DFT results

CaFe₃O₅ (space group Cmcm) by PBEsol => electronic DOS in a window of about ±0.4 eV centered on the Fermi energy 0.637 states/eV per atom, spin polarisation in the vicinity of the Fermi level -72.33 %, largest local spin magnetic moment μ_spin 3.602 μ_B [measured: ordered moment = 3.792 μB (for Fe, 5 K, neutron powder diffraction)]
TlCdBr₃ (space group Pnma), (0 1 0)-oriented surface, 8.2 Å thick layer by PBEsol (remark: doubtful: a label or description may not fit the structure that was computed) => vertical distance between the film's topmost and bottommost nuclei 8.903 Å
CaLaPt₄ (space group F4̄3m), v_Pt⁰ defect, 24 atoms per supercell by MS1 => electronic DOS in a window of about ±0.4 eV centered on the Fermi energy 0.582 states/eV per atom
MgMnZn₆ (space group Amm2), (0 1 0)-oriented surface, 12.4 Å thick layer by BEEF-vdW => E_vac − EF 4.06 eV
B1 ZrC, Br_C defect, 1 out of 16 by r²SCAN => ΔE_sub 1.70 eV
PdPt₁₁Te₆ (space group Cm), middle impurity pair by r²SCAN => lattice parameter along the a axis 14.45 Å, length of lattice vector b 11.50 Å, c-axis length 10.56 Å, shortest Pd···Pd pair distance d_min 3.749 Å
Cu₄PdO₈ (space group F4̄3m) by PBEsol+SOC (remark: doubtful) => net magnetization 0.00 μ_B/atom
Hf₂TiTe₆ (space group C2/m), freestanding sheet, 2-layer stack by r²SCAN+D3(BJ) => E_vac − EF 4.90 eV
V₂Co (space group I4/mcm) by r²SCAN-L => electronic DOS in a window of about ±0.4 eV centered on the Fermi energy 1.181 states/eV per atom
ScPd₂Ga (space group Fm3̄m) by HSE06 => theoretical electronic band gap 0.00 eV
Cu₂ZrS₃ (space group C2/m) by r²SCAN => mean interatomic distance between sulfur and its 3 nearest neighbouring atoms 2.387 Å
Cd5SSe4 (space group I-4), (100) surface, 9.5 Å film by PBEsol => VBM depth below vacuum 5.56 eV
KCl2 (space group C2/m), (010) surface, 8.6 Å film by HSE12 => electron affinity (EA) 3.08 eV
CaY2SnN (space group P4/mmm) by PBEsol => electronic DOS in a window of about ±0.4 eV centered on the Fermi energy 0.406 states/eV per atom
Sr2AlBiO6 (space group I4/m), (100) surface, 8.3 Å film by HISS => electron affinity (EA) 4.84 eV
IrAsTe, (010)-cut slab, with a thickness of about 12 Å by HSE06 => electron affinity (EA) 4.27 eV
TiTaO₄ (space group P2/c), (0 1 0)-oriented surface, 5.6 Å thick layer by r²SCAN => net magnetization 0.17 μ_B/atom
Ta3VFe4P4 (space group Pm) by PBEsol => mean atomic volume 12.1 Å³/atom
YSc₂InN₄ (space group Imma), Hg_In defect, 1 out of 4 by HLE16 => net spin magnetization integrated over the cell 1.004 μ_B, largest local spin magnetic moment μ_spin 0.173 μ_B
MnRuBi₃P (space group Pm) by r²SCAN (remark: not the ground state) => net magnetization 0.66 μ_B/atom
Sr₂Cu₄ZnSi₃ (space group C222), Ga_Si defect (4-fold site), 1 out of 9 by PBEsol => electronic DOS in a window of about ±0.4 eV centered on the Fermi energy 0.412 states/eV per atom
Rh₂Ni (space group Pmmn), (0 1 0)-oriented surface, 9.2 Å thick layer by HSE03 (remark: doubtful: it includes the strain energy of another functional's geometry) => specific surface energy 2.08 J/m^2
TiTaCN (space group R3m), Bᵢ⁰ defect, 28 atoms per supercell by PBEsol => electronic DOS in a window of about ±0.4 eV centered on the Fermi energy 0.332 states/eV per atom
LaPt₄Zn (space group F4̄3m), Ni_Pt defect, 1 out of 16 by r²SCAN => electronic DOS in a window of about ±0.4 eV centered on the Fermi energy 0.423 states/eV per atom